Simulation summary

Crystal  Symmetry  Case  experiment  Functional  Remark  Calculated direct gap E$_g$,dir [eV]
YCl$_3$  No. 12  ultrathin sheet, 1-layer slab  -  HSE06@PBE  -  6.603
CdCl2-type CdBr$_2$  -  ultrathin sheet, 2 monolayers  bulk CdBr2 (R-3m): band gap 4.47 eV  MS2  -  3.659
BeCdZnSe3  P3m1  (11-20) surface, 7.9 Å film  -  HSE06@PBE  -  2.850
TiHf$_3$S$_8$  No. 164  -  -  DFT (LDA)  -  0.379
Ge  P43212  -  -  hybrid DFT (HSE06)  -  0.772
Ga2SeS  P63mc  -  -  HSE06@PBE  -  2.127
Na$_2$H$_6$SnO$_6$  No. 148  -  -  r²SCAN+D3(BJ)  -  4.168
LaOBiS2  P4/nmm  -  band gap 1.1 eV (layered BiS2-type, ceramic, 300 K, ultraviolet photoemission)  r²SCAN+D3(BJ)  -  1.104
BeCl$_2$  No. 164  ultrathin sheet, 3 monolayers  -  PBEsol+D3(BJ)  -  6.174
SnGeSi$_4$  No. 156  (11$\bar{2}$0) surface, d$_{slab}$ = 6.1 Å, hydrogen termination  -  SCAN  -  1.688
beta-AlNaO$_2$  -  (010) surface, 3.5 Å thick film  -  DFT-PBEsol  -  2.583
YSc2N3  Immm  -  -  revPBE  doubtful: the gap is so narrow that the bands may be crossed or inverted  0.609